First-principles data

Lu$_{2}$InBiO$_{6}$ (space group R3, no. 146)
functional: PBEsol
frequency of the lowest Γ-point optical mode (negative values denote imaginary frequencies): 97.07 1/cm
mean high-frequency relative permittivity: 5.274
n$_{avg}$ (long-wavelength limit, mean over directions): 2.297
double refraction (n$_{e}$ − n$_{o}$): -0.051

MgSc$_{2}$Rh (space group P4mm, no. 99), at 6 GPa
functional: r²SCAN
volume per atom: 18.5 Å^3/atom

SrHfNbVO$_{8}$ (space group Cm, no. 8)
functional: HSE12s+SOC
volume per atom: 16.0 Å^3/atom

Rb$_{2}$ZnCl$_{4}$ (space group I4/mmm, no. 139)
functional: HSE06+BSE
electron–hole binding energy of the lowest direct excitonic state: 0.862 eV
spectral position of the lowest-energy bright exciton: 4.290 eV
index of refraction at 589 nm (excitons included): 1.849

La2Ru3Pt (space group R-3m)
functional: r²SCAN
remark: without LO-TO splitting
highest Γ-point phonon frequency: 223 1/cm

ordered Ta$_{1.5}$Nb$_{0.5}$HfC$_{3}$ (space group P3m1, no. 156)
functional: r²SCAN
phonon-limited basal-plane resistivity at room temperature: 26.69 μΩ-cm
c-axis resistivity due to electron-phonon scattering at room temperature: 27.29 μΩ-cm
electron-phonon coupling constant λ: 0.720
electron mean free path λ (300 K): 4.553 nm

Cd2SnS2Te (space group P3m1)
functional: PET-MAD-S 1.6 (machine-learned potential)
ΔE$_{f}$: -0.51 eV per atom

TiWCu (space group P4/nmm, no. 129)
functional: EAM (force field)
volume per atom: 15.4 Å^3/atom

AsF$_{3}$ (space group Pna2$_{1}$, no. 33), at 3 GPa
functional: r²SCAN0+SOC
computed bandgap: 7.62 eV

Ca$_{2}$CdIBr$_{5}$ (space group Cm, no. 8), +2.4% uniaxial strain along [010]
functional: r²SCAN+D4
computed direct band gap: 3.427 eV

ZrSn$_{2}$C$_{3}$ (space group Imm2, no. 44)
functional: r²SCAN
volumetric mass density: 6.180 g/cm^3
⟨d$_{NN}$⟩: 2.194 Å
a-axis length: 3.585 Å
b-axis lattice constant: 10.80 Å
lattice parameter c: 5.060 Å
⟨d⟩ from the Sn site to its 4 NNs: 2.198 Å

Y$_{2}$PdZnO$_{6}$ (space group R-3, no. 148)
functional: B3PW91
computed bandgap: 3.63 eV

HfNbV$_{4}$ (space group F-43m, no. 216)
functional: MACE-MPA-0 (machine-learned potential)
Voigt–Reuss–Hill shear modulus: 53.84 GPa
aggregate Young's modulus Y (VRH): 145.3 GPa
elastic stiffness constant C$_{11}$: 225.8 GPa
elastic stiffness constant C$_{12}$: 128.3 GPa
elastic stiffness constant C$_{44}$: 57.55 GPa
VRH Poisson's ratio: 0.349

CaZnPb (space group P6$_{3}$mc, no. 186), at 0.5 GPa
functional: SG4
volume per atom: 23.9 Å^3/atom

BaSrWAlO$_{6}$ (space group F-43m, no. 216)
functional: LAK
ΔE$_{f}$: -2.96 eV per atom

Ru$_{2}$CuAl$_{3}$ (space group Cmmm, no. 65)
functional: PBEsol
ΔE$_{f}$: -0.60 eV per atom

LaRh$_{2}$PtB (space group P4/mmm, no. 123)
functional: r²SCAN
ΔE$_{f}$: -0.81 eV per atom

BaSr$_{2}$Cu (space group P4mm, no. 99)
functional: MS2
remark: doubtful: it includes the strain energy of another functional's geometry
ΔE$_{f}$: 0.09 eV per atom

orthorhombic CuGeO$_{3}$, -0.5% biaxial strain in the (001) plane
functional: r²SCAN+rVV10
remark: not the ground state
maximum site-projected spin moment: 0.687 μ_B

AgCd$_{2}$AlO$_{4}$ (space group I-42m, no. 121)
functional: HSE06
volume per atom: 14.4 Å^3/atom

AgCu$_{2}$VSe$_{4}$ (space group P-42m, no. 111)
functional: r²SCAN
remark: without LO-TO splitting
highest Γ-point phonon frequency: 340 1/cm

2H-WSe2 (space group P63/mmc), +3% shear strain between [11-20] and [0001]
functional: rVV10
frequency of the lowest Γ-point optical mode (negative values denote imaginary frequencies): 19.19 1/cm
direction-averaged lattice contribution to the thermal conductivity at room temperature: 29.79 W/m·K
lattice thermal conductivity κ$_{⊥}$ (normal to c) at room temperature: 43.64 W/m·K
c-axis component of the lattice thermal conductivity tensor at room temperature: 2.075 W/m·K
average lattice thermal conductivity of the isotopically pure crystal at room temperature: 31.84 W/m·K
measured: unstrained WSe2 (P63/mmc): thermal conductivity = 2.45 W/(m K) (along c, 295 K, time-domain thermoreflectance), thermal conductivity = 40 W/(m K) (in the basal plane, 295 K, time-domain thermoreflectance)

YInO3 (space group Pnma)
functional: r²SCAN
volume per atom: 12.9 Å^3/atom
measured: YInO3 (P63cm): volume = 13.86 Å³/atom (diffraction)

TiAu$_{3}$ (space group P4/mmm, no. 123)
functional: EAM (force field)
remark: without LO-TO splitting
highest Γ-point phonon frequency: 200 1/cm